Simulation summary

| compound | symmetry | functional | result | experimental value |
|---|---|---|---|---|
| TiS2 | P63/mmc, No. 194 | LDA | mean atomic volume 18 Å³ per atom | TiS2 (C2/m): volume 39.12 Å³/atom (diffraction) |
| LiF | I4/mmm, No. 139 | r2SCAN+D3(BJ) | theoretical density 2.253 g/cm3; average nearest-neighbour interatomic distance 1.914 Å; cell length a 2.705 Å; unit cell dimension c 10.45 Å; average distance from the Li site to its first coordination shell 1.914 Å | LiF (cubic, Fm-3m): density 2.64 g/cm³ (298 K) |